* RuLaBa2O6 in R-3, under uniaxial strain of -0.8% in the [1-100] direction: r2SCAN largest spin moment on one atom 2.099 μB, energy relative to the unstrained cell -0.048 meV/atom, uniaxial stress, positive in tension -0.103 GPa [experimental value: unstrained RuLaBa2O6 (P-1): ordered moment = 1.96 μB (powder, for Ru, neutron diffraction)]